r²SCAN predicts that NbGaO4 in #82 has a cell volume per atom of 24.9 Å³ per atom. As measured, NbGaO4 (C2) has a volume of 12.59 Å³/atom (diffraction).

r²SCAN+rVV10 gives RhP in #62 a cell volume per atom of 13.8 Å³ per atom.

HSE gives Sr2Pd2Mn2Si3Ge in C2 (remark: doubtful) a formation energy from the elements of -0.60 eV atom⁻¹.

HSE03 predicts that NiLaN2 in #123 has a cell volume per atom of 13.1 Å³ per atom.